half-Heusler TiPtSn (F-43m): theory against experiment

Volume: expt.: 19.48 Å³/atom (diffraction) | calculated: LDA 18.98 Å³/atom; r2SCANh 19.57 Å³/atom; PBE 20.13 Å³/atom; r2SCAN+rVV10 19.56 Å³/atom; PBEsol 19.43 Å³/atom; HSE06 19.54 Å³/atom; vdW-DF3-opt2 19.74 Å³/atom; PET-MAD (a learned potential that was trained on r2SCAN), at its own relaxed structure and not DFT's 19.76 Å³/atom; TM 19.5 Å³/atom; PBE0 19.53 Å³/atom; LAK 20.4 Å³/atom; CHGNet 0.3.0 (machine-learned potential) 20.02 Å³/atom; r2SCAN 19.76 Å³/atom; SCAN 19.37 Å³/atom
Lattice constant a: expt.: 6.16 Å (diffraction) | calculated: HSE06 6.165 Å; OFR2 6.159 Å; BLYP 6.323 Å; PBE0 6.166 Å; optB88-vdW 6.222 Å; r2SCAN 6.193 Å; vdW-DF-cx 6.163 Å; revPBE 6.261 Å; r2SCAN+D3 6.16 Å; PBEsol 6.154 Å; LAK 6.256 Å; SCAN 6.149 Å; PBE 6.228 Å; LDA 6.107 Å